Computed values

compound  space group  case  method  remark  enthalpy of formation [eV/atom]  measured
MgCaLi4Si2  R3m, no. 160  -  PET-OMat-S (machine-learned potential)  -  -0.2  -
La3Ca5Sr6  Pm, no. 6  -  PET-OMAD-S (machine-learned potential)  -  0.1  -
AlGa2In2P4As  Cm, no. 8  -  LDA  doubtful: it includes the strain energy of another functional's geometry  -0.3  -
Zn4MgO5  Cm, no. 8  -  optB88-vdW  doubtful: it includes the strain energy of another functional's geometry  -1.9  -
Ge2SSe  Pmc21, no. 26  -  LDA  -  -0.3  -
FeMnSSe  Pmm2, no. 25  -  LDA  doubtful: it includes the strain energy of another functional's geometry  -0.5  -
NiCuSe2  P3m1, no. 156  -  PBE  doubtful: it includes the strain energy of another functional's geometry  -0.1  -
RuFeBi2O6  R3, no. 146  -  PBE  -  -1.1  -
GaAl2Rh3Th3  Amm2, no. 38  -  r2SCAN  -  -1.0  -
aluminum nitride (AlN)  F-43m, no. 216  -  MS2  doubtful: it includes the strain energy of another functional's geometry  -1.5  AlN (P63mc): formation enthalpy -318 kJ/mol (298 K, Kubaschewski thermochemical tables)
Cd2Hg3SeTe4  Cm, no. 8  -  PBEsol  -  -0.2  -
low-temperature covellite (copper(II) sulfide)  -  -  PBE  -  -0.2  CuS (P63/mmc): formation enthalpy -53.14 kJ/mol (298 K)
AlGa2As2Sb  I-4m2, no. 119  -  PBEsol  doubtful: it includes the strain energy of another functional's geometry  -0.3  -
NiPdSi2  P21, no. 4  -  PBEsol  -  -0.4  -
Zr4CaSrBa2O12  I4/mmm, no. 139  -  PBEsol  -  -3.3  -
TiVSi4  F222  -  PET-OMat-S (machine-learned potential)  -  -0.5  -
β-gallium selenide  P63/mmc, no. 194  -  r2SCAN  doubtful: it includes the strain energy of another functional's geometry  -0.7  GaSe (P-6m2): formation enthalpy -159 kJ/mol (298 K)
Mo2WSi6  C222, no. 21  -  PET-OMAD-S (machine-learned potential)  -  -0.5  -
InAgGe2O6  R-3, no. 148  -  PBEsol  -  -1.4  -
YHo3N4  Pm-3m  -  PET-OMat-S (machine-learned potential)  -  -1.8  -
PtPdGe  Pm, no. 6  -  PBEsol  -  -0.5  -
niobium diselenide (NbSe2)  P63/mmc, no. 194  two-dimensional crystal, layer count 1  optB88-vdW  -  -0.8  -
SnGe2Si3N8  Pm, no. 6  -  PET-OMAD-S (machine-learned potential)  -  -0.6  -
potassium tetrafluoroaluminate (KAlF4)  P4/mbm, no. 127  -  LDA  doubtful: it includes the strain energy of another functional's geometry  -3.6  -
PtMoW2Te8  Pm, no. 6  -  PET-OMat-S (machine-learned potential)  doubtful: it includes the strain energy of another functional's geometry  -0.1  -
W4Se5Te3  P3m1, no. 156  -  r2SCAN  doubtful: it includes the strain energy of another functional's geometry  -0.4  -
Na2IrO3  C2/m  -  MACE-MPA-0 (machine-learned potential)  -  -1.3  -
1T-hafnium diselenide  P-3m1, no. 164  -  PBE+rVV10L  doubtful: it includes the strain energy of another functional's geometry  -1.3  -
Y2ClF  R3m, no. 160  -  PET-MAD-S 1.6 (machine-learned potential)  -  -2.2  -
Mg2Ag3LiC4O12  P1, no. 1  -  PBE  doubtful: it includes the strain energy of another functional's geometry  -1.5  -
Zn6AlGa3O12  Pm  -  WC  doubtful: it includes the strain energy of another functional's geometry  -1.7  -
NbFeSe4  Cm, no. 8  -  r2SCAN+rVV10  doubtful: it includes the strain energy of another functional's geometry  -0.6  -